Calculated properties

GGA-PBE predicts that cuprite-structure silver(I) oxide has an atomic volume of 18.9 A^3/atom. Measurements on it find a volume of 17.98 Å³/atom (diffraction).